{"compound": "Rb2Cu2Cl3Br3", "space_group": "Cm, #8", "system": "on the lattice of Cs2Cu2Cl3Br3", "method": "DFT (PBEsol)", "largest spin moment on one atom [μB]": 0.418}
{"compound": "silver chromium disulfide", "space_group": "R3m, #160", "method": "DFT (PBE)", "largest spin moment on one atom [μB]": 2.672, "observed": "ordered moment 2.66 μB (for Cr, at 1.5 K, by neutron diffraction, on a powder)"}
{"compound": "Mn2Sb2O5", "space_group": "P-3m1, #164", "system": "at 1.5 GPa", "method": "optB88-vdW", "largest spin moment on one atom [μB]": 4.507}
{"compound": "lanthanum manganite", "space_group": "R-3, #148", "method": "DFT (PBEsol)", "remark": "not the ground state", "largest spin moment on one atom [μB]": 3.938, "observed": "LaMnO3 (Pnma): ordered moment 3.7 μB (for Mn)"}
{"compound": "TiTaO4", "space_group": "Cmmm, #65", "method": "HSEsol", "largest spin moment on one atom [μB]": 0.734}
{"compound": "alpha-manganese sulfate", "method": "DFT (r2SCAN)", "largest spin moment on one atom [μB]": 4.610, "observed": "ordered moment 4.8 μB (for Mn, 4.2 K, neutron powder diffraction)"}
{"compound": "CuCrO2", "space_group": "C2/m", "system": "at 5 GPa", "method": "RPBE", "largest spin moment on one atom [μB]": 2.640, "observed": "CuCrO2 (R-3m) at ambient pressure: ordered moment 2.8 μB (single crystal, for Cr, 5 K, neutron diffraction)"}
{"compound": "Li4V5O12", "space_group": "P-3, #147", "method": "DFT (r2SCAN)", "largest spin moment on one atom [μB]": 1.730}
{"compound": "BiFeO3", "space_group": "P4mm", "method": "PW91", "largest spin moment on one atom [μB]": 3.668, "observed": "BiFeO3 (R3c): ordered moment 3.8 μB (for Fe, approximate)"}
{"compound": "Cs2MnSe2", "space_group": "Ibam, #72", "method": "r2SCANh", "largest spin moment on one atom [μB]": 4.450}
{"compound": "Sr2MnReO6", "space_group": "Fm-3m, #225", "method": "PBE+U", "largest spin moment on one atom [μB]": 4.530}
{"compound": "Ba2Mn5C4", "space_group": "Fmm2, #42", "method": "DFT (PBE)", "largest spin moment on one atom [μB]": 2.620}
{"compound": "BaEu3O4", "space_group": "Pm-3m, #221", "method": "hybrid DFT (HSE06)", "largest spin moment on one atom [μB]": 6.799}
{"compound": "MgFeO2", "space_group": "R-3m, #166", "method": "LDA+U", "largest spin moment on one atom [μB]": 3.587}
{"compound": "La2Fe3C6", "space_group": "Cmmm, #65", "method": "DFT (PBE)", "largest spin moment on one atom [μB]": 1.570}
{"compound": "rutile-type manganese(II) fluoride", "system": "+3.6% biaxial strain in the (001) plane, other dimensions held", "method": "PBE+U", "remark": "not the ground state", "largest spin moment on one atom [μB]": 4.516, "observed": "unstrained MnF2 (P42/mnm): ordered moment 5.04 μB (for Mn, the spin part alone, by magnetic x-ray diffraction)"}
{"compound": "MgVPCl", "space_group": "P4/mmm, #123", "system": "-1.5% biaxial strain in the (001) plane", "method": "DFT (PBE)", "remark": "doubtful: differences from other cells or methods may come from unequal k-meshes, smearings or other settings", "largest spin moment on one atom [μB]": 2.379}
{"compound": "RuFeCd2O6", "space_group": "Cmcm, #63", "method": "PBE+U", "largest spin moment on one atom [μB]": 4.180}
{"compound": "Mn2BiCl", "space_group": "P4mm, #99", "method": "HSEsol", "largest spin moment on one atom [μB]": 4.100}
{"compound": "GdTeO3F", "space_group": "P-1", "method": "PBE+U", "largest spin moment on one atom [μB]": 6.840}
{"compound": "FeCo2F9", "space_group": "P1, #1", "method": "DFT (r2SCAN)", "largest spin moment on one atom [μB]": 4.220}
{"compound": "NaCoP2O7", "space_group": "C2, #5", "method": "DFT (r2SCAN)", "largest spin moment on one atom [μB]": 3.110}
{"compound": "Li2CoCl4", "space_group": "Cmmm, #65", "method": "DFT (r2SCAN)", "largest spin moment on one atom [μB]": 2.617, "observed": "ordered moment 2.1 μB (for Co, 1.5 K, zero-field neutron powder diffraction)"}
{"compound": "V2Cr2O5F7", "space_group": "C2, #5", "method": "DFT (r2SCAN)", "largest spin moment on one atom [μB]": 2.590}